We ran DFT (r2SCAN) on melilite-type Sr2MnGe2OS6 (in the ferromagnetic phase) and found that its largest atomic spin magnetic moment is 4.338 μ_B.

We ran DFT (r2SCAN) on H4MnAs3NS6 [R3] and found that its largest atomic spin magnetic moment is 4.441 μ_B.

When Nb2MoIrO8 [Imm2] is calculated with MS1, the largest atomic spin magnetic moment is 0.786 μ_B.

When PbMn2F6 [#162] (ferromagnetic (0001) planes stacked antiferromagnetically) is calculated with optB88-vdW+U+SOC, the largest atomic spin magnetic moment is 4.702 μ_B and the maximum magnitude of the site-projected orbital moment is 0.002 μ_B.

When BaCaMnO4 [I4mm] (+1% uniaxial strain along [001]) is calculated with r²SCAN-L, the largest atomic spin magnetic moment is 2.573 μ_B.

We ran DFT (r2SCAN) on LaCu2O4 [I41/a] and found that its largest atomic spin magnetic moment is 0.343 μ_B.

We ran PBEsol+SOC on Ni3Pb [Pm-3m] (on the lattice of Pd3Pb) and found that its largest atomic spin magnetic moment is 0.000 μ_B.

When TiMoTaO6 [#163] (uniaxially strained by +3% along [11-20]) is calculated with DFT (r2SCAN), the largest atomic spin magnetic moment is 2.422 μ_B, the strain energy is 8.510 meV atom⁻¹ and the uniaxial stress (tension positive) is 8.339 GPa.

When EuAgTeF [#129] is calculated with DFT (r2SCAN), the largest atomic spin magnetic moment is 6.583 μ_B.

We ran DFT (LDA) on TlCrF6 [#148] (+1.5% isotropic strain within the (0001) plane) and found that its largest atomic spin magnetic moment is 2.343 μ_B, its magnetocrystalline anisotropy energy (positive for an easy axis) is -0.004 meV atom⁻¹, its uniaxial magnetocrystalline anisotropy constant K_u (positive for easy axis) is -0.051 MJ/m³, its orbital magnetic moment μ_L of the most magnetic species is -0.046 μ_B, its strain energy is 0.756 meV atom⁻¹ and its average of the two in-plane principal stresses (tension taken as positive) is 0.607 GPa.

When RuGe3O8 [#71] is calculated with DFT (PBEsol), the largest atomic spin magnetic moment is 1.021 μ_B.

When MnGeSe4 [#10] (ferromagnetic (100) planes stacked antiferromagnetically) is calculated with hybrid DFT (HSE06), the largest atomic spin magnetic moment is 3.556 μ_B.

When iron(III) iodide [#162] is calculated with BEEF-vdW, the largest atomic spin magnetic moment is 3.613 μ_B.

When CsRbMgCrH6 [P3m1] (spins alternating (10-10) planes) is calculated with DFT (r2SCAN), the largest atomic spin magnetic moment is 1.581 μ_B and the energy difference ΔE relative to the ferromagnetically initialised solution is 0.13 meV per Cr atom.

We ran DFT (r2SCAN) on NpNi2 [R-3m] (+1% uniaxial strain along [0001]) (remark: doubtful: the result may have an error that comes from the set-up or the analysis) and found that its largest atomic spin magnetic moment is 3.330 μ_B.

When vanadium(III) bromide [#12] (in the unit cell of VCl3) is calculated with HSE06+D3(BJ), the largest atomic spin magnetic moment is 1.867 μ_B.

We ran hybrid DFT (HSE06) on NiTa2F12 [#2] and found that its largest atomic spin magnetic moment is 1.811 μ_B.

We ran hybrid DFT (HSE06) on cesium hexafluororhenate(IV) [#164] (+0.75% isotropic strain within the (0001) plane) and found that its largest atomic spin magnetic moment is 1.556 μ_B.

We ran PBEsol+SOC on Ho2CN2O2 [P-3m1] and found that its largest atomic spin magnetic moment is 3.733 μ_B and its maximum magnitude of the site-projected orbital moment is 3.442 μ_B.

We ran PBEsol+U on KNaMnCl6 [C2] (spins up-up-down) and found that its largest atomic spin magnetic moment is 3.386 μ_B.

When Ca3NiMnO6 [#167] (-1.2% isotropic strain within the (11-20) plane) is calculated with DFT (PBEsol) (remark: not the ground state), the largest atomic spin magnetic moment is 2.559 μ_B, the median energy of optical excitations is 5.729 eV, the strain energy is 3.070 meV atom⁻¹ and the average of the two in-plane principal stresses (tension taken as positive) is -3.455 GPa. In experiments on unstrained Ca3NiMnO6 (R-3c), the ordered moment is 2.2 μB (for Mn, neutron powder diffraction).

We ran r²SCAN+rVV10 on Sr2MnBr6 [#148] (in the unit cell of Ca2MnBr6) and found that its largest atomic spin magnetic moment is 4.492 μ_B.

When VSnO4 [I41md] (spins up-down-up-down) is calculated with DFT (r2SCAN), the largest atomic spin magnetic moment is 0.962 μ_B and the energy with respect to the calculation started from parallel spins is 9.990 meV per V atom.

When C5H10N2NiO8 [#2] (at 4 gigapascals) is calculated with DFT (LDA), the largest atomic spin magnetic moment is 1.513 μ_B.